| Formula | Symmetry | Theory | Calculated energy band gap [eV] | observed |
|---|---|---|---|---|
| RaLa2Cr2TiO9 | Cmmm | HSE06 hybrid DFT | 3.45 | - |
| monoclinic SiOF2 | #4 | HSE06 hybrid DFT | 8.86 | - |
| tetragonal NaZn2GaO4 | #121 | HSE06 hybrid DFT | 3.35 | - |
| BaAg2GeS4 | I222 | r2SCAN meta-GGA | 1.08 | BaAg2GeS4 (I-42m): band gap = 2.02 eV (powder, UV-Vis-NIR diffuse reflectance) |
| hexagonal Mg3Pd2CuIn3 | #189 | r2SCAN meta-GGA | 0.00 | - |
| trigonal CsPa(AsO4)2 | #164 | HSE06 hybrid DFT | 4.71 | - |
| Cr(SO4)2Cl | C2/m | HSE06 hybrid DFT | 0.00 | - |
| triclinic C32H34Cl4O6W2 | #2 | r2SCAN+rVV10 | 2.34 | - |
| orthorhombic KAuS | #63 | HSE06 hybrid DFT | 2.99 | - |
| TlCuSc2S4 | Cmcm | HSE06 hybrid DFT | 1.27 | - |
| tetragonal CrRh2 | #139 | r2SCAN meta-GGA | 0.00 | - |
| monoclinic K3Hg2PtO6 | #12 | HSE06 hybrid DFT | 0.00 | - |